DFT (PBE) gives Au1 In2 Ni3 (P-3m1) a unit-cell edge length a of 4.402 Å, a unit-cell parameter c of 5.405 Å, a ρ of 11.03 g/cm³ and a mean distance to the closest neighbouring atom of 2.655 Å. PBE+D3(BJ) predicts that Nb1 S2 Se2 W1 (P-6m2) (pressure: 2 GPa) has a unit-cell edge length a of 3.251 Å, a unit-cell parameter c of 12.13 Å, a ρ of 7.459 g/cm³, a mean distance to the closest neighbouring atom of 2.491 Å, a shortest bond length from S to its first coordination sphere of 2.426 Å and a longest center-to-vertex distance in the S coordination polyhedron of 2.426 Å. rev-vdW-DF2 gives Mo1 Se1 Te3 W1 (P3m1) ((0001)-plane biaxial strain: -1.2%) a unit-cell edge length a of 3.445 Å, a unit-cell parameter c of 13.91 Å, a ρ of 8.610 g/cm³, a mean distance to the closest neighbouring atom of 2.672 Å, a shortest bond length from Mo to its first coordination sphere of 2.559 Å and a longest center-to-vertex distance in the Mo coordination polyhedron of 2.732 Å. DFT (PBE) predicts that B6 Co19 Pr5 (P6/mmm) has a unit-cell edge length a of 5.139 Å and a unit-cell parameter c of 16.54 Å. In experiments on it, a = 5.126 Å (298 K). PBE+U predicts that GdRe4P12 (Im-3) has a unit-cell edge length a of 8.223 Å. DFT (PBE) gives C3 Ge2 Si5 (Imm2) (uniaxially strained by +3% along [001]) a unit-cell edge length a of 3.171 Å, a unit-cell edge length b of 18.07 Å, a unit-cell parameter c of 4.837 Å, a ρ of 3.854 g/cm³, a mean distance to the closest neighbouring atom of 2.019 Å and a shortest bond length from C to its first coordination sphere of 1.915 Å. DFT (PBEsol) predicts that Al1 Cu1 O6 Sn2 (R3) has a unit-cell edge length a of 5.269 Å, a unit-cell parameter c of 13.64 Å, a ρ of 6.438 g/cm³ and a mean distance to the closest neighbouring atom of 1.975 Å. PBE+U predicts that Na3 O8 P2 V1 (C2/c) has a unit-cell edge length a of 9.285 Å, a unit-cell edge length b of 5.072 Å, a unit-cell parameter c of 14.09 Å and a conventional unit cell angle β of 91.80 °. Experiment gives it a = 9.091, b = 5.035, c = 13.862 Å (powder, joint X-ray and neutron Rietveld refinement, on the paper's own axes). DFT (PBE) gives LaNi3In6 (Pmmn) a unit-cell edge length a of 4.412 Å, a unit-cell edge length b of 7.654 Å and a unit-cell parameter c of 12.20 Å. Experiment gives it a = 4.388, b = 7.574, c = 12.11 Å (diffraction, on the paper's own axes). PBE+D3(BJ) predicts that GaS (P-6m2) (+3% biaxial strain in the (0001) plane) has a unit-cell edge length a of 3.696 Å, a unit-cell parameter c of 15.05 Å, a ρ of 3.798 g/cm³, a mean distance to the closest neighbouring atom of 2.372 Å, a shortest bond length from Ga to its first coordination sphere of 2.372 Å and a longest center-to-vertex distance in the Ga coordination polyhedron of 2.451 Å. In the lab, unstrained GaS (P63/mmc) shows a density of 3.86 g/cm³ (298 K). PBE+D3(BJ) gives Mo4 S5 Se3 (P3m1) a unit-cell edge length a of 3.195 Å, a unit-cell parameter c of 24.64 Å, a ρ of 5.952 g/cm³, a mean distance to the closest neighbouring atom of 2.433 Å, a shortest bond length from Se to its first coordination sphere of 2.520 Å and a longest center-to-vertex distance in the Se coordination polyhedron of 2.521 Å. DFT (PBEsol) gives AgCuTa2O6 (R32) a unit-cell edge length a of 5.314 Å, a unit-cell parameter c of 14.06 Å, a ρ of 9.118 g/cm³, a mean distance to the closest neighbouring atom of 2.025 Å, a shortest bond length from Ag to its first coordination sphere of 2.257 Å and a longest center-to-vertex distance in the Ag coordination polyhedron of 2.257 Å.